Al2GaP2As in P3m1, (11-20) surface, 3.9 Å film / r²SCAN / surface energy σ 0.73 J/m²
Na2BaMgN2O8 in P-3 / PBE / GH 39.05 GPa / Hill-averaged Young's modulus 98.44 GPa / elastic stiffness coefficient c11 149.5 GPa / elastic stiffness coefficient c12 67.29 GPa / elastic stiffness coefficient c13 38.73 GPa / elastic stiffness coefficient c33 76.45 GPa
Ga4Te3S, sheet / PBE / average nearest-neighbor distance 2.527 angstrom / thickness between the outermost atoms 5.134 angstrom / lattice parameter a 4.020 angstrom / b lattice parameter 6.931 angstrom / mean S–neighbor distance (3 nearest neighbors) 2.439 angstrom / mean Te–neighbor distance (3 nearest neighbors) 2.684 angstrom
LaIrSi3 in I4mm, Al substituting for Si (5-fold site), 3.7% Al / r²SCAN / lattice parameter a 4.291 angstrom / cell parameter along the c axis 9.898 angstrom / average bond length at the dopant site (5 nearest neighbors) 2.633 angstrom / change in cell volume per atom 0.393 %
In2NSb in R3m, (11-20) face, t_film = 7.8 Å / PBE / mean density of states in a window of roughly ±0.2 eV centred on EF 0.149 states/eV per atom
Bi2IBr in C2/m / r²SCAN (remark: doubtful: it includes the strain energy of another functional's geometry) / heat of formation -0.54 eV atom⁻¹
Sn2S3Te in R-3m / PET-OMAD-S (machine-learned potential) / ω_max(Γ) of the simulation cell 288.5 cm-1
Be2Zn3CdTe6 in P1 / PBEsol / crystal density 5.659 g/cc / average nearest-neighbor distance 2.510 angstrom / lattice parameter a 7.317 angstrom / b lattice parameter 7.317 angstrom / cell parameter along the c axis 7.336 angstrom / mean Zn–neighbor distance (4 nearest neighbors) 2.627 angstrom
Li2La2Ge3 in Cmcm / PBEsol / heat of formation -0.76 eV atom⁻¹
ScP in P63/mmc, (11-20) surface, 9.2 Å film / r²SCAN / vacuum work function 4.25 eV
PtNiTe2 in P-3m1 / PBE / lattice parameter a 4.173 angstrom / cell parameter along the c axis 5.421 angstrom / crystal density 10.34 g/cc / average nearest-neighbor distance 2.717 angstrom / shortest nearest-neighbor distance 2.710 angstrom
Ga2AlAs3, (11-20) film, parent-cubic {110} orientation, thickness of about 8 Å, with replacement of the outermost arsenic by nitrogen / LDA / ionization potential 4.95 eV
HfSeTe in P3m1, sheet, 1-layer / PBE+D3(BJ) / cleavage energy Ecl 0.46 J/m²
hexagonal WO3 in P6/mmm, neutral W vacancy, 24-atom cell / PBE (remark: doubtful: the moment doesn't fit the electron count, so bands are partly filled on this k-mesh) / total magnetic moment per cell 2.666 μB / largest on-site spin moment 0.378 μB
alpha-quartz BeF2 in P3121, (0001) surface, 5.2 Å film / r²SCAN / calculated minimum direct band gap 8.271 eV
corundum-type In2O3 in R-3c, (0001) face, t_film = 7.4 Å / PBE+D3(BJ) / ionization potential 6.43 eV [experimental value: In2O3 (Ia-3): ionisation energy = 8.15 eV]
β-cristobalite SiO2 in I-42d, (110) surface, 8.8 Å film / PBEsol / EA 4.47 eV [experimental value: SiO2 (amorphous): electron affinity = 0.9 eV (300 K, approximate)]
PtSTe in P3m1, (11-20) surface, 3.8 Å film / PBE / surface energy σ 0.36 J/m²
YN, (001) film, ~15 Å thick / LDA / EA 3.48 eV
4H-Ag, (0001) face, t_film = 7.0 Å / RPBE / vacuum work function 4.39 eV [experimental value: Ag (Fm-3m): work function = 4.7 eV (photoelectric)]
InGaN2 in P3m1, (11-20) face, t_film = 6.8 Å / PBE / calculated minimum direct band gap 0.879 eV [experimental value: In0.5Ga0.5N (alloy, wurtzite, P63mc): band gap = 1.75 eV (film, 295 K, optical absorption)]
Sn2SSeTe2 in P3m1, Sb on the Te site (SbTe) (site 2 of 2), 1 of 8 replaced / PBE+D3(BJ) / energy of substitution 0.33 eV
Sn2S3Se in P3m1, As on the S site (AsS) (site 3 of 3), 1 of 12 replaced / r2SCAN+D3(BJ) (remark: doubtful: the moment doesn't fit the electron count, so bands are partly filled on this k-mesh) / calculated widest band gap in the vicinity of the Fermi level 0.401 eV / calculated gap between the highest occupied and lowest unoccupied levels 0.000 eV
spinel Sn3N4 in Fd-3m, neutral vacancy on the Sn sublattice (VSn) (6-fold site), Sn-rich case, periodic cell with 28 atoms / r²SCAN / ΔEf 7.58 eV
YCd4SbS3O in Pmmm / PBEsol (remark: doubtful: it includes the strain energy of another functional's geometry) / energy relative to the composition-weighted average of YCd4SbO4 and YCd4SbS4 in their P4/mmm forms 48.08 meV per atom
NaScNCl in R3m / r²SCAN / calculated widest band gap in the vicinity of the Fermi level 3.829 eV / calculated gap between the highest occupied and lowest unoccupied levels 3.829 eV
Sb2OTe2 in C2/m, sheet, 1 layer / PBE+D3(BJ) / cleavage energy Ecl 0.56 J/m²
Cd2HgSeTe2 in Imm2, (010) face, t_film = 9.2 Å / r²SCAN (remark: doubtful: it includes the strain energy of another functional's geometry) / surface energy σ 0.22 J/m²
hexagonal GaP, (11-20) face, t_film = 9.6 Å / rSCAN (remark: doubtful: it includes the strain energy of another functional's geometry) / surface energy σ 0.80 J/m² [experimental value: GaP (F-43m): surface energy = 2.6 J/m² (single crystal, (100) face, indentation bend fracture)]
Hg2SeTe in P3m1, (11-20) surface, 6.6 Å film / RPBE+D3(BJ) / EA 3.75 eV
Ge2Si in Pmn21, (100) surface, 8.0 Å film, hydrogen-capped / HSE06 / EA 3.04 eV
NaCl-type HfC, (110) face, t_film = 8.2 Å / WC / vacuum work function 3.77 eV [experimental value: HfC (Fm-3m): work function = 4.63 eV]